Computed values

- SrCa3O4 (space group Pm-3m): r2SCAN+rVV10 volumetric mass density 3.87 g/cc, decomposition energy (negative if stable) 45 meV per atom, cohesive energy 5.67 eV atom⁻¹
- ScHfSi2 (space group Amm2), (001) surface: the study of adsorption in HSE06+D4 (starting from r2SCAN's structures) adsorption energy E_ads of CO calculated using HSE06 with the D4 dispersion correction -2.04 eV
- tetragonal B1 Cu1 S2 (space group I-42d): QSGW calculated Eg 3.14 eV; vs expt.: optical gap 3.61 eV (at an unstated temperature, by diffuse reflectance, on a powder)
- orthorhombic Ag2 Mg1 S4 Si1 (1 1 0) (space group Pmn21): r2SCAN surface energy per unit area 0.33 J m⁻²
- orthorhombic Au5 Pd3 (2 2 1) (space group Cmmm): RPBE DFT (RPBE) adsorption energy for H* -0.24 eV
- hexagonal O8 Sn3 Zn2 (0001) (space group P63mc): r2SCAN (remark: may be polar) surface energy per unit area 0.57 J m⁻²
- orthorhombic SrSnO3 (1 0 0) (space group Pnma): PBEsol surface energy per unit area 1.28 J m⁻²
- tetragonal Ag1 Fe3 Pt4 (space group P4/mmm): r2SCAN maximum on-site magnetic moment 3.43 Bohr magnetons, saturation magnetic polarisation Js 1.15 T, Fermi-level spin polarization magnitude 43 %, magnetic energy difference ΔE = E_other − EFM (lowest-energy other order) 22 meV per magnetic atom
- rhombohedral Ba7 Ca2 Mn3 O20 V2 (space group R-3m): r2SCAN+U calculated min. direct gap 2.44 eV
- zinc blende SnC: r2SCAN calculated Eg 0.97 eV
- orthorhombic Ge2 N3 Na1 (space group Cmc21): r2SCAN calculated Eg 3.00 eV
- scheelite-type BaMoO4 (space group I41/a): r2SCAN+rVV10 heat of formation -2.80 eV atom⁻¹; vs expt.: formation enthalpy -2.67 eV/atom (298 K)